Simulation summary

When Co_Cu in tetragonal WPd3Cu2 (#123) (1/8 substitution) is calculated with r²SCAN, the lattice constant a is 2.766 Å, the lattice constant c is 10.87 Å, the mean distance from the doped site to its 12 nearest neighbours is 2.671 Å and the change in volume per atom is 0.151 %.
When Ir_Ta in B-Ta2O5 (doped with 12.5% iridium) is calculated with r²SCAN, the lattice constant a is 12.83 Å, the lattice constant b is 4.844 Å, the lattice constant c is 5.500 Å, the mean distance from the doped site to its 6 nearest neighbours is 1.959 Å and the change in volume per atom is -0.778 %.
When Co_Mn in tetragonal Mn2Al (#139) (1/18 substitution) is calculated with r²SCAN, the lattice constant a is 2.770 Å, the lattice constant c is 8.820 Å, the mean distance from the doped site to its 8 nearest neighbours is 2.428 Å and the change in volume per atom is -0.099 %.
We ran r²SCAN on B_Al in monoclinic Sc2GaAlN4 (#8) (1/4 substitution) and found that its lattice constant a is 11.09 Å, its lattice constant b is 3.413 Å, its lattice constant c is 6.043 Å, its mean distance from the doped site to its 4 nearest neighbours is 1.985 Å and its change in volume per atom is -0.458 %.
When Ge_Fe in cubic Co2FeAl (#225) (1/8 substitution) is calculated with r²SCAN, the lattice constant a is 5.663 Å, the mean distance from the doped site to its 8 nearest neighbours is 2.457 Å and the change in volume per atom is 0.199 %.
We ran r²SCAN on Rh_Co in tetragonal SrIrCoSi2 (#119) (1/5 substitution) and found that its lattice constant a is 4.052 Å, its lattice constant c is 10.60 Å, its mean distance from the doped site to its 4 nearest neighbours is 2.406 Å and its change in volume per atom is 0.809 %.
When Pt_Pd in orthorhombic NbPdSi (#62) (1/8 substitution) is calculated with r²SCAN, the lattice constant a is 6.458 Å, the lattice constant b is 3.763 Å, the lattice constant c is 7.443 Å, the mean distance from the doped site to its 4 nearest neighbours is 2.449 Å and the change in volume per atom is 0.089 %.
We ran r²SCAN on tetragonal Ti2VPd9 (#123) and found that its lattice constant a is 3.891 Å and its lattice constant c is 11.68 Å.
When Bi_Te (site 2 of 4) in a sheet of TaMoTe4 (1/24 substitution) is calculated with r²SCAN, the lattice constant a is 3.400 Å, the lattice constant b is 6.491 Å, the height between the outermost atoms is 4.508 Å, the mean distance from the doped site to its 3 nearest neighbours is 2.971 Å and the change in area per atom is 0.003 %.
When O substituting for N (next to 6 Ti) in ScTiSnN (P-3m1) (1 in 8) is calculated with r²SCAN, the lattice constant a is 3.236 Å, the lattice constant c is 13.85 Å, the mean distance from the doped site to its 6 nearest neighbours is 2.152 Å and the change in volume per atom is 0.229 %.
We ran HSE on Sr substituting for Ba in Ba2CoSi2O7 (P-421m) (12.5% Sr) and found that its lattice constant a is 8.213 Å, its lattice constant c is 5.386 Å, its mean distance from the doped site to its 8 nearest neighbours is 2.710 Å and its change in volume per atom is -1.144 %.
When orthorhombic Zr3Pd4P4 (#71) is calculated with r²SCAN, the lattice constant a is 3.643 Å, the lattice constant b is 7.467 Å and the lattice constant c is 12.94 Å.
When orthorhombic Hf3Ti2In (#65) is calculated with r²SCAN, the lattice constant a is 4.340 Å, the lattice constant b is 13.36 Å, the lattice constant c is 4.216 Å, the density is 10.14 g/cm³, the mean distance to the nearest neighbour is 2.984 Å and the shortest distance between two atoms is 2.961 Å.
We ran GGA-PBEsol on rhombohedral Rb3K2CuSb2 (#160) and found that its lattice constant a is 12.02 Å and its lattice constant c is 28.08 Å.
We ran r²SCAN on cubic BaPdSi (#198) and found that its lattice constant a is 6.703 Å. Experimentally, it has a = 6.662 Å.
We ran r²SCAN on monoclinic Y2Cu3Ga2 (#12) and found that its lattice constant a is 10.26 Å, its lattice constant b is 4.141 Å, its lattice constant c is 6.369 Å, its density is 6.764 g/cm³, its mean distance to the nearest neighbour is 2.598 Å and its β of the conventional cell is 112.8 °.